DFT results

rutile GeO₂ | r2SCAN meta-GGA | theoretical Eg (direct) 2.279 eV [measured: band gap 4.68 eV (rutile, 10 K, optical absorption)]
GeSi5N8 (space group Pm), +1.6% biaxial strain in the (001) plane, other dimensions held | HSE06@PBE | theoretical Eg (direct) 5.508 eV